{"compound": "KNi(SeH)Se", "space_group": "P21/m", "method": "r2SCAN", "formation energy from the elements [eV atom⁻¹]": -0.56}
{"compound": "K2TlTaS4", "space_group": "Ama2", "method": "r2SCAN+rVV10", "V/N [A^3/atom]": 28.1}
{"compound": "Cs2AuAs", "space_group": "Cmcm", "method": "PBE", "mass per unit volume [g cm⁻³]": 5.77, "formation energy with respect to competing phases [meV per atom]": -111, "cohesive energy [eV atom⁻¹]": 2.36}
{"compound": "silver lead iodide (AgPbI3)", "space_group": "R-3", "method": "r2SCAN+rVV10", "V/N [A^3/atom]": 37.1}
{"compound": "V2Os", "space_group": "I4/mmm", "method": "PBE", "theoretical band gap [eV]": 0.00}
{"compound": "potassium copper selenide (KCu4Se3)", "space_group": "P4/mmm", "method": "r2SCAN+rVV10", "theoretical band gap [eV]": 0.00, "measured": "band gap = 0 eV (metallic, no gap)"}
{"compound": "Sb4H3Cl9", "space_group": "Pm", "method": "r2SCAN+D4", "formation energy from the elements [eV atom⁻¹]": -0.74}
{"compound": "ytterbium tantalum oxide (YbTaO)", "space_group": "P4/nmm", "method": "PBE", "mass per unit volume [g cm⁻³]": 13.20, "formation energy with respect to competing phases [meV per atom]": 68, "cohesive energy [eV atom⁻¹]": 6.14, "electronic density of states at the Fermi level N(EF) [per eV per atom]": 0.68}
{"compound": "Y-Co compound Y2Co7", "space_group": "R-3m", "method": "PBE", "theoretical band gap [eV]": 0.00}
{"compound": "gold aluminum sulfide (AuAlS2)", "space_group": "I-42d", "method": "HSE06", "theoretical smallest direct gap [eV]": 1.91, "mass per unit volume [g cm⁻³]": 5.72}
{"compound": "LuSeI", "space_group": "Pmmn", "method": "r2SCAN", "formation energy from the elements [eV atom⁻¹]": -1.87}
{"compound": "lithium technetium oxide (Li3TcO5)", "space_group": "P-1", "method": "HSE06", "theoretical smallest direct gap [eV]": 2.92}
{"compound": "potassium barium palladium chloride (K3Ba2Pd2Cl11)", "space_group": "I4/mmm", "method": "r2SCAN+rVV10", "V/N [A^3/atom]": 26.3}
{"compound": "rubidium gold selenide (RbAu2Se2)", "space_group": "C2/m", "method": "HSE06", "theoretical band gap [eV]": 1.93}
{"compound": "TlFe2O5", "space_group": "P-1", "method": "r2SCAN+U", "remark": "the magnetic order is undecided", "magnetic moment [μB/atom]": 0.50}
{"compound": "Mn3SiN4", "space_group": "P21", "method": "r2SCAN", "maximum local magnetic moment [Bohr magnetons]": 3.37, "μ_0M_s [T]": 0.00, "absolute value of the spin polarization at EF [%]": 0.0}
{"compound": "zirconium nickel zinc antimonide (ZrNi2ZnSb2)", "space_group": "R3m", "method": "r2SCAN", "mass per unit volume [g cm⁻³]": 7.86, "formation energy with respect to competing phases [meV per atom]": 20, "cohesive energy [eV atom⁻¹]": 4.11, "electronic density of states at the Fermi level N(EF) [per eV per atom]": 0.16}
{"compound": "Ti-Zn-Ga compound Ti3ZnGa6", "space_group": "Cmmm", "method": "r2SCAN", "mass per unit volume [g cm⁻³]": 6.86, "formation energy with respect to competing phases [meV per atom]": 10, "cohesive energy [eV atom⁻¹]": 3.70, "electronic density of states at the Fermi level N(EF) [per eV per atom]": 0.38}
{"compound": "Cs2FeSbS4", "space_group": "C2", "method": "r2SCAN+rVV10", "theoretical band gap [eV]": 1.50}
{"compound": "yttrium nickel germanide (Y2NiGe2)", "space_group": "C2/m", "method": "PBEsol", "magnetic moment [μB/atom]": 0.00}
{"compound": "Mn-Ni-Cu-Al compound Mn3Ni2Cu4Al3", "space_group": "P-3m1", "method": "r2SCAN", "magnetic moment [μB/atom]": 1.00}
{"compound": "sodium silver chloride (Na4Ag3Cl7)", "space_group": "R-3m", "method": "DD-RSH-CAM with spin-orbit coupling", "theoretical band gap [eV]": 5.15}
{"compound": "rubidium zirconium fluoride (Rb2ZrF6)", "space_group": "P-3m1", "method": "r2SCAN+rVV10", "shear modulus [GPa]": 17, "tensile modulus [GPa]": 44}
{"compound": "PaO2Cl", "space_group": "P63/mmc", "method": "r2SCAN+rVV10", "formation energy from the elements [eV atom⁻¹]": -3.36}